Computed values

PBEsol predicts that HMnO2 (I4/m) has a density of 3.433 g/cm³, a mean distance to the nearest neighbour of 1.436 Å, a lattice constant a of 10.82 Å, a lattice constant c of 2.908 Å and a shortest distance from Mn to another atom of 1.892 Å. In experiments on HMnO2 (manganite, P21/c), the density is 4.33 g/cm³ (from specific gravity).
PBE gives bcc Fe (Im-3m, no. 229) a density of 8.192 g/cm³, a mean distance to the nearest neighbour of 2.450 Å, a lattice constant a of 2.829 Å and a mean distance from the Fe site to its 8 nearest neighbours of 2.450 Å. Measurements on it find a density of 7.874 g/cm³ (at STP) and a = 2.86 Å (α, bcc, 293 K).
PBE+D3(BJ) gives Sb4S3Se3 (P2/m, no. 10) a density of 5.342 g/cm³, a mean distance to the nearest neighbour of 2.735 Å, a lattice constant a of 6.820 Å, a lattice constant b of 3.940 Å, a lattice constant c of 9.488 Å and a β of the conventional cell of 90.18 °.
PBEsol predicts that GaAl2N3 (P63mc) has a density of 4.258 g/cm³, a mean distance to the nearest neighbour of 1.905 Å, a lattice constant a of 3.136 Å and a lattice constant c of 15.18 Å.
PBEsol predicts that Ni6CSi2 (P-62m, no. 189) has a density of 7.847 g/cm³, a mean distance to the nearest neighbour of 2.178 Å, a lattice constant a of 6.081 Å, a lattice constant c of 2.778 Å and a mean distance from the C site to its 6 nearest neighbours of 1.996 Å.
PBE gives CoPtAl2 (P4/mmm, no. 123) a density of 9.651 g/cm³, a mean distance to the nearest neighbour of 2.601 Å, a lattice constant a of 3.974 Å, a lattice constant c of 3.356 Å and a mean distance from the Pt site to its 8 nearest neighbours of 2.601 Å.
PBEsol gives DyAuGe (P63mc) a density of 11.74 g/cm³, a mean distance to the nearest neighbour of 2.726 Å, a lattice constant a of 4.413 Å, a lattice constant c of 7.248 Å and a mean distance from the Dy site to its 14 nearest neighbours of 3.204 Å. Experimentally, it has a = 4.41, c = 7.28 Å (single crystal, 295 K, single-crystal X-ray diffraction).
LDA predicts that zinc-blende AlSb ((001) biaxial strain, ε = +3%) has a density of 4.176 g/cm³, a mean distance to the nearest neighbour of 2.680 Å, a shortest distance from Al to its first shell of neighbours of 2.680 Å, a longest distance from Al to its first shell of neighbours of 2.680 Å and a strain normal to the (001) plane of -3.129 %. When unstrained AlSb (F-43m) is measured, the density is 4.26 g/cm³ (300 K).
PBEsol gives Pb2SSe (R-3m, no. 166) a density of 8.069 g/cm³, a mean distance to the nearest neighbour of 2.982 Å, a lattice constant a of 4.245 Å, a lattice constant c of 20.79 Å and a shortest distance from Pb to another atom of 2.962 Å.
PBE+D3(BJ) gives HfPtS4 (P2/m, no. 10) a density of 7.011 g/cm³, a mean distance to the nearest neighbour of 2.446 Å, a lattice constant a of 5.623 Å, a lattice constant b of 3.595 Å, a lattice constant c of 5.884 Å and a β of the conventional cell of 92.21 °.
r²SCAN predicts that ZrTaSi4 (P2) has a density of 6.902 g/cm³, a mean distance to the nearest neighbour of 2.604 Å, a lattice constant a of 4.881 Å, a lattice constant b of 6.719 Å, a lattice constant c of 8.463 Å and a β of the conventional cell of 90.43 °.
PBE gives Au4HfS4 (I-42m, no. 121) a density of 8.677 g/cm³, a mean distance to the nearest neighbour of 2.509 Å, a lattice constant a of 5.980 Å, a lattice constant c of 11.71 Å and a mean distance from the Hf site to its 4 nearest neighbours of 2.490 Å.